DFT results

Task: estimate the PBE0@PBE result for a 2D sheet of GeSb2S4 (biaxial strain ε_∥ = -0.5%).
Answer: calculated minimum direct energy gap 1.345 eV

Task: estimate the LDA result for the barium calcium lead oxide BaCaPb2O6 [#123] (remark: doubtful).
Answer: average DOS within approximately ±0.2 eV of the Fermi level 0.069 states/eV per atom

Q: What does PBEsol give for MgGeN2 [#156] (at a pressure of 4 GPa)?
A: The lowest q = 0 optical phonon frequency ν_opt (minus sign if imaginary) is 150.8 cm⁻¹.

Q: What does PBE give for TiZr2SiO8 [#35]?
A: The calculated bandgap energy is 2.2 eV.

Q: What does r²SCAN give for the yttrium scandium indium nitride YScInN3 [#12] (at a pressure of 16 GPa)?
A: The direction-averaged hole mass m_h (harmonic mean) is 0.564 m_e.

As measured, VO2 (monoclinic, P21/c) has a band gap of 0.7 eV (low-temperature semiconducting phase).
Q: What does PBE+D2 give for the vanadium oxide VO2 [#62]?
A: The calculated bandgap energy is 0.0 eV.

Task: estimate the PBE result for MgPbGe2N4 [#8] (at a pressure of 2.5 GPa).
Answer: volume 14 Å³/atom

Measurements on V3S4 (P63/m) find a volume of 16.99 Å³/atom (295 K, diffraction).
Task: estimate the PBE result for the vanadium sulfide V3S4 [#176].
Answer: volume 17 Å³/atom

Task: estimate the GFN1-xTB (tight binding) result for Ga2PAs [#160] (keeping the In2PAs lattice).
Answer: compression modulus 28 GPa

Task: estimate the SevenNet-0 (machine-learned potential) result for Sn3S2Se [#15].
Answer: formation enthalpy -0.4 eV atom⁻¹

Task: estimate the PBEsol result for Pb3ZnSe4 [P3m1].
Answer: formation enthalpy -0.4 eV atom⁻¹

Q: What does WC give for the barium lithium selenide BaLi2Se2 [#139]?
A: The lowest q = 0 optical phonon frequency ν_opt (minus sign if imaginary) is 72.21 cm⁻¹.